{"compound": "cubic ZrO2", "space_group": "Fm-3m", "experiment": "volume = 10.99 Å³/atom (diffraction)", "method": "r2SCAN+rVV10", "mean atomic volume [Å³/atom]": 11}
{"compound": "SnSe2O6", "space_group": "#205", "method": "DFT-PBEsol", "calculated E_g^dir [eV]": 2.960}
{"compound": "Au3Cu3Sn2", "space_group": "Amm2", "system": "+4.5% uniaxial strain along [100]", "method": "DFT-PBEsol", "mean atomic volume [Å³/atom]": 17}
{"compound": "WAs2", "space_group": "#12", "system": "on the lattice of NbAs2", "method": "DFT-r2SCAN", "calculated band gap E_g [eV]": 0.0}
{"compound": "delta′-NbN", "space_group": "P63/mmc", "method": "SCAN", "remark": "doubtful", "Fermi-surface average of v_F [10⁵ m/s]": 4.702}
{"compound": "Bi2O2Se", "space_group": "I4/mmm", "system": "+0.75% uniaxial strain along [001]", "method": "DFT-PBEsol", "ΔE vs. the undeformed cell [meV per atom]": 0.358, "axial stress under uniaxial loading (tensile positive) [GPa]": 0.797}
{"compound": "Ga4TeSe3", "space_group": "#164", "system": "P-3m1 order with 17% unlike pairs", "method": "DFT (LDA)", "electron effective mass [mₑ]": 0.08}
{"compound": "Al4Sb2AsP", "space_group": "#111", "method": "DFT-PBE", "incompressibility [GPa]": 60}
{"compound": "CaF2", "space_group": "#225", "system": "+6.75% shear strain between [001] and [110]", "method": "DFT-r2SCAN", "remark": "doubtful", "hole effective mass (harmonic mean over directions) [mₑ]": 1.997}
{"compound": "HfZrC2", "space_group": "#123", "system": "-2.4% uniaxial strain along [001]", "method": "PET-MAD-S 1.6 (machine-learned potential)", "mean atomic volume [Å³/atom]": 13}
{"compound": "cinnabar HgTe", "space_group": "#152", "system": "at 1 GPa", "method": "MACE-MPA-0 (machine-learned potential)", "lowest zone-center optical phonon frequency (negative if imaginary) [cm⁻¹]": 25.13}
{"compound": "Mn3Fe2RuAs3", "space_group": "Amm2", "system": "+1.6% uniaxial strain along [100], other dimensions held", "method": "DFT-PBE", "electronic density of states near the Fermi level (within about 0.2 eV) [states/eV per atom]": 0.446, "near-E_F spin polarization [%]": -41.53, "largest on-site spin moment [Bohr magnetons]": 3.192, "ΔE vs. the undeformed cell [meV per atom]": 2.050, "axial stress under uniaxial loading (tensile positive) [GPa]": 3.150}
{"compound": "Ba3Mn2O8", "space_group": "#166", "method": "SCAN", "magnetic moment per atom [μB per atom]": 0.3}
{"compound": "rutile SnO2", "experiment": "volume = 11.91 Å³/atom (diffraction)", "method": "rigid-ion Morse (force field)", "mean atomic volume [Å³/atom]": 12}
{"compound": "LaScTa2O8", "space_group": "#3", "method": "DFT-PBE", "remark": "doubtful", "hole effective mass (harmonic mean over directions) [mₑ]": 5.545}
{"compound": "SnGe3Se2S2", "space_group": "Pm", "system": "-1.5% biaxial strain in the (001) plane", "method": "HSE06@PBE", "calculated band gap E_g [eV]": 0.9}